Calculated properties

According to DFT-r2SCAN, orthorhombic NdScO3 (Pnma, No. 62) (structure relaxed with r2SCAN+D4) (remark: of the electrons alone, at long wavelengths) has a refraction index of 2.13 and a Δn of 0.0552. Experimentally, NdScO3 (Pnma) has a refractive index of 2.15 (film, ellipsometry at 400 nm).
According to DFT-HSE06, triphylite (LiFePO4) (remark: of the electrons alone, at long wavelengths) has a refraction index of 1.70 and a Δn of 0.0106. Measurements on it find a refractive index of 1.7 (triphylite, at 589 nm, greatest principal value) and a size of the birefringence of 0.008 (triphylite).
At the r2SCAN+rVV10 with independent particles and HSE06's gap level, alpha-SnS (Pnma, No. 62) (geometry: r2SCAN-rVV10) (remark: at long wavelengths) shows a refraction index of 3.49 and a Δn of 0.199. In the lab, SnS (Pnma) shows a refractive index of 3.6 (single crystal, doped, infrared reflectivity).
At the HSE06+D3 level, spinel Na2MoO4 (remark: of the electrons alone, at long wavelengths) shows a refraction index of 1.66 and a Δn of 0.000. Experiment gives Na2MoO4 (Fd-3m) a refractive index of 1.714.
At the RPBE level, ZnTe (F-43m) (remark: of the electrons alone, at long wavelengths) shows a refraction index of 2.98 and a Δn of 0.000. As measured, it has a refractive index of 3.06 (zincblende, single crystal, at 589 nm, 298 K).
According to revPBE+D3, monoclinic CaV2O6 (C2/m, No. 12) (remark: it relaxed far from the starting structure; of the electrons alone, at long wavelengths) has a refraction index of 2.23 and a Δn of 0.413.
According to DFT-PBEsol, thenardite (Na2SO4) (Fddd, No. 70) (structure relaxed at the r²SCAN level) (remark: on the structure from r²SCAN, of the electrons alone, at long wavelengths) has a refraction index of 1.51 and a Δn of 0.0157. In the lab, it shows a refractive index of 1.484 (orthorhombic) and a size of the birefringence of 0.015 (thenardite, single crystal, at 589 nm).
According to r2SCAN+D3, scheelite-type BaWO4 (remark: of the electrons alone, at long wavelengths) has a refraction index of 1.82 and a Δn of 0.000208. When it is measured, the refractive index is 1.84.
At the PBE0 level, K2Mo3O10 (C2/c) (remark: of the electrons alone, at long wavelengths) shows a refraction index of 1.69 and a Δn of 0.0756.
According to DFT-HSE06, cubic Cu3CdTi4O12 (Im-3, No. 204) (structure relaxed at the r²SCAN level) (remark: on the structure from r²SCAN, of the electrons alone, at long wavelengths) has a refraction index of 2.45 and a Δn of 0.000.
According to DFT-PBEsol, chalcopyrite CdSnP2 (remark: of the electrons alone, at long wavelengths) has a refraction index of 3.64 and a Δn of 0.0864. As measured, it has a refractive index of 3.1 (chalcopyrite, at 1600 nm).
At the r2SCAN+rVV10 level, rock-salt RbCl (Fm-3m) (remark: of the electrons alone, at long wavelengths) shows a refraction index of 1.51 and a Δn of 0.000. Experimentally, it has a refractive index of 1.49 (rocksalt, single crystal).
At the PBE+U level, tarapacaite (K2CrO4) (remark: of the electrons alone, at long wavelengths) shows a refraction index of 1.64 and a Δn of 0.0149. As measured, it has a refractive index of 1.74 (orthorhombic, at 589 nm, 298 K, anisotropic crystal).
According to RPBE, 3C-GaP (remark: of the electrons alone, at long wavelengths) has a refraction index of 3.25 and a Δn of 0.000. In experiments on it, the refractive index is 3.37 (sphalerite).
According to DFT-HSE06, NaCl-type KI (remark: of the electrons alone, at long wavelengths) has a refraction index of 1.63 and a Δn of 0.000. In the lab, KI (Fm-3m) shows a refractive index of 1.6666 (B1, at 589 nm).
At the r2SCAN0 level, B1 SrS (remark: of the electrons alone, at long wavelengths) shows a refraction index of 2.00 and a Δn of 0.000. Experiment gives SrS (Fm-3m) a refractive index of 2.107 (at 589 nm, tabulated sodium D-line value).
According to DFT-PBEsol, X2-Y2SiO5 (C2/c) (on the r2SCAN structure) (remark: on the structure from r²SCAN, of the electrons alone, at long wavelengths) has a refraction index of 1.88 and a Δn of 0.0318. Measurements on Y2SiO5 (C2/c) find a refractive index of 1.785 (single crystal, at 633 nm, printed as n_xy).
According to r2SCAN with independent particles and HSE06's gap, at long wavelengths, cristobalite-like BPO4 (structure relaxed at the r²SCAN level) has a refraction index of 1.58 and a Δn of 0.0125. In the lab, it shows a refractive index of 1.597 (high-cristobalite type, at 589 nm, mean index) and a size of the birefringence of 0.0052 (at 1014 nm).
According to r2SCAN with independent particles and r2SCAN's gap, at 589 nm, α-LiIO3 (structure relaxed at the r²SCAN level) has a refraction index of 2.06 and a Δn of 0.264. When LiIO3 (P63) is measured, the refractive index is 1.86 (single crystal) and the size of the birefringence is 0.1406 (α, single crystal, at 1060 nm).
According to BLYP, monoclinic CaCuP2O7 (P21/c, No. 14) (remark: of the electrons alone, at long wavelengths) has a refraction index of 1.88 and a Δn of 0.207.
According to PBE+U, monoclinic ZnWO4 (P2/c, No. 13) (remark: of the electrons alone, at long wavelengths) has a refraction index of 2.26 and a Δn of 0.176. In the lab, it shows a refractive index of 2.2.
According to r2SCAN+rVV10 with independent particles and r2SCAN+rVV10's gap, trigonal BiTeI (P3m1, No. 156) (geometry: r2SCAN-rVV10) (remark: at long wavelengths) has a refraction index of 3.45 and a Δn of 0.239.
According to DFT-HSE06, chalcopyrite AgGaSe2 (I-42d) (remark: of the electrons alone, at long wavelengths) has a refraction index of 2.63 and a Δn of 0.0229. Experiment gives it a refractive index of 2.57 (chalcopyrite) and a size of the birefringence of 0.0328 (ne < no).
According to r2SCAN+D3, α-Li3BO3 (remark: of the electrons alone, at long wavelengths) has a refraction index of 1.60 and a Δn of 0.0668.
According to r2SCAN0, cubic KF (Fm-3m, No. 225) (remark: of the electrons alone, at long wavelengths) has a refraction index of 1.37 and a Δn of 0.000. As measured, KF (Fm-3m) has a refractive index of 1.355 (long-wavelength limit, n infinity).
At the DFT-HSE06 level, tetragonal BaNd2ZnO5 (I4/mcm, No. 140) (remark: of the electrons alone, at long wavelengths) shows a refraction index of 2.04 and a Δn of 0.0166.
At the revPBE level, CdI2-type CoBr2 (remark: it relaxed far from the starting structure; of the electrons alone, at long wavelengths) shows a refraction index of 2.06 and a Δn of 0.829.
At the RPBE level, ilmenite NiTiO3 (R-3) (remark: of the electrons alone, at long wavelengths) shows a refraction index of 2.79 and a Δn of 0.155.
According to revPBE+D3, alpha-GeSe (Pnma, No. 62) (remark: D3 may have made this false; of the electrons alone, at long wavelengths) has a refraction index of 4.03 and a Δn of 0.266. Experimentally, it has a refractive index of 4.25 (at 589 nm).
At the r2SCAN+rVV10 with independent particles and HSE06's gap, at 589 nm level, B2 CsCl (geometry: r2SCAN-rVV10) shows a refraction index of 1.71 and a Δn of 0.000. In the lab, it shows a refractive index of 1.639 (powder, at 589 nm, grain immersion in white light).
According to HSEsol, orthorhombic LiMnPO4 (Pnma, No. 62) (remark: of the electrons alone, at long wavelengths) has a refraction index of 1.69 and a Δn of 0.0160. In the lab, it shows a refractive index of 1.663 (at 589 nm, least principal value) and a size of the birefringence of 0.01 (lithiophilite, single crystal, at 589 nm).
According to DFT-PBE, tetragonal Bi2O2Se (I4/mmm, No. 139) (remark: of the electrons alone, at long wavelengths) has a refraction index of 3.56 and a Δn of 0.502.